First-principles data

The (110) face of NbNiSi in F$\bar{4}$3m, no. 216 (9.9 Å thick film) was studied in optB88-vdW, where its density of states within about 0.2 eV of the Fermi energy equals 0.451 states/eV per atom. Within EAM (force field), Al$_3$Cu$_2$Ni in P$\bar{3}$m1, no. 164 is found to have a lowest zone-center optical phonon frequency (negative if imaginary) of 83.90 cm⁻¹. A sheet of alpha-MoO3 in Pnma (1 layer) was studied in HSE06@PBE, where its electron affinity (EA) equals 6.33 eV. Experiment gives MoO3 (Pnma) an electron affinity of 6.4 eV. The (001) surface of α-PbF2 in Pnma (3.9 Å film) was studied in PBE, where its electron affinity (EA) equals 2.41 eV. Within PBE, a 2D sheet of S$_4$SeSn$_2$Te$_3$Zr$_2$ is found to have a density of states within about 0.4 eV of the Fermi energy of 0.242 states/eV per atom. Within PBE, orthorhombic zinc germanium nitride in Pna2$_1$, no. 33 is found to have an atomic volume of 11.7 Å³ per atom. In experiments on it, the volume is 11.40 Å³/atom (diffraction). A 2D sheet of SSeSn in P3m1, no. 156 (2-layer stack) was studied in LAK, where its average electron effective mass equals 0.37 m_e. A 2D sheet of 2H β-gallium selenide (1L) was studied in PBE+D3(BJ), where its electron affinity (EA) equals 3.80 eV. As measured, GaSe (phase not stated) has an electron affinity of 3.35 eV. Sn7ZnO8 in Cm was studied in PBE+D3(BJ) (remark: doubtful), where its m$_h$* (harmonic average over directions) equals 2.117 m_e. A (001)-oriented slab of AuCuSn (thickness ≈ 13 Å, Si substituted for the outermost Sn) was studied in WC (remark: doubtful), where its density of states within about 0.2 eV of the Fermi energy equals 0.323 states/eV per atom. Within PBE+D3(BJ), the (10-10) surface of wurtzite ZnO in P63mc (5.6 Å film) (remark: doubtful: it includes the strain energy of another functional's geometry) is found to have a specific surface energy of 1.11 J m⁻². A P dopant on an As site in iron diarsenide in Pnnm, no. 58 (dopant: P, 25%) was studied in PBE, where its computed widest gap in the density of states around E$_F$ equals 0.228 eV and its computed E$_{LUMO}$ − E$_{HOMO}$ equals 0.228 eV. Experimentally, undoped FeAs2 (marcasite, Pnnm) has a band gap of 0.2 eV. Within MACE-MPA-0 (machine-learned potential), a neutral vacant Zr site in OSiZr in P4/nmm, no. 129 (vs. pure elements, 24 atoms/cell) is found to have a defect formation energy of 3.30 eV. Within RPBE, the (11$\bar{2}$0) face of CSi$_3$ in R3m, no. 160 (6.8 Å thick film) is found to have a workfunction of 4.68 eV. Within PBE, the (001) face of ordered Hf$_{0.5}$Zr$_{0.5}$O$_2$ in P2$_1$/c, no. 14 (8.0 Å thick film) is found to have an electron affinity (EA) of 3.00 eV. Within HSE06+D4, the (010) face of cadmium orthosilicate in Pbam, no. 55 (14.6 Å thick film) is found to have a computed minimum direct energy gap of 1.916 eV. The (010) face of InN$_3$ScY in Imm2, no. 44 (7.0 Å thick film) was studied in LDA, where its E$_{vac}$ − E$_{VBM}$ equals 4.19 eV. GeHfO$_8$SiZr in I$\bar{4}$, no. 82 was studied in HSE06@PBE, where its computed band gap E$_g$ equals 6.12 eV. A sheet of Mo2S3Se in Pm (1 layer) was studied in LDA+SOC (remark: doubtful), where its electron affinity (EA) equals 4.23 eV. Within PBE, a neutral vacant O site in AgC$_2$FeO$_6$ in R$\bar{3}$, no. 148 (supercell size: 30 atoms) (remark: not the ground state) is found to have a total magnetization of the cell of 13 Bohr magnetons and a largest atomic spin magnetic moment of 3.464 Bohr magnetons. The (10$\bar{1}$0) face of hexagonal iron(II) selenide in P6$_3$/mmc, no. 194 (6.6 Å thick film) was studied in CHGNet 0.3.0 (machine-learned potential), where its specific surface energy equals 0.36 J m⁻². Within PBE+D3(BJ), a (10$\bar{1}$1)-oriented slab of magnesium (thickness ≈ 11 Å, Li substituted for the outermost Mg) is found to have a workfunction of 3.54 eV. Within PBE, the Nb_Mo defect (site 2 of 2) in a sheet of WMo2ReS8 (16.7% Nb) is found to have a geometric thickness (center to center of the outermost atoms) of 3.225 Å, an average of the 6 shortest interatomic distances from the doping site of 2.455 Å and a relative change in area per atom of -1.480 %. Within PW91, W2MoSi6 in C222 (remark: doubtful: it includes the strain energy of another functional's geometry) is found to have a formation energy per atom of -0.28 eV per atom. Si$_6$VW$_2$ in C2/m, no. 12 was studied in PBE, where its atomic volume equals 13.4 Å³ per atom. A neutral Si-on-Hf antisite defect in hafnon (hafnium silicate) (vs. pure elements, 36 atoms/cell) was studied in PET-OMat-S (machine-learned potential), where its defect formation energy equals 6.97 eV. A Sn dopant on a Sb site (site 2 of 6) in GaIn$_2$Sb$_3$ in Pm, no. 6 (substituted fraction x = 1/12) was studied in r²SCAN, where its lattice parameter along the a axis equals 7.845 Å, its b-axis length equals 4.520 Å, its cell length c equals 11.17 Å, its average of the 4 shortest interatomic distances from the doping site equals 2.747 Å and its ΔV$_{atom}$/V$_{atom}$ equals -0.265 %. Cu$_2$LaSn$_2$ in P4/nmm, no. 129 was studied in PBEsol, where its lattice parameter along the a axis equals 4.451 Å, its cell length c equals 10.53 Å, its mass density equals 8.018 g cm⁻³, its nearest-neighbor distance averaged over all atoms equals 2.728 Å and its minimum distance between any two atoms equals 2.523 Å. As measured, it has a = 4.485, c = 10.523 Å (CaBe2Ge2 type). rhombohedral bismuth triiodide was studied in LDA, where its computed band gap E$_g$ equals 2.28 eV. Experiment gives BiI3 (R-3) an optical gap of 1.81 eV (298 K, absorption edge, 200 um thick, optical transmission). A neutral Co-on-Al antisite defect in Al$_3$Co$_4$Fe in Im$\bar{3}$m, no. 229 (supercell size: 32 atoms) was studied in PBEsol, where its density of states within about 0.4 eV of the Fermi energy equals 0.610 states/eV per atom, its spin polarisation of the electronic states near the Fermi level equals -5.31 %, its total magnetization of the cell equals 24.43 Bohr magnetons and its largest atomic spin magnetic moment equals 2.691 Bohr magnetons. Hf$_2$N$_2$O in I4/mmm, no. 139 was studied in PW91 (remark: doubtful: it includes the strain energy of another functional's geometry), where its formation energy per atom equals -2.32 eV per atom. The (010) face of Mg$_2$O$_3$Zn in C2/m, no. 12 (13.6 Å thick film) was studied in PBE, where its E$_{vac}$ − E$_{VBM}$ equals 5.15 eV.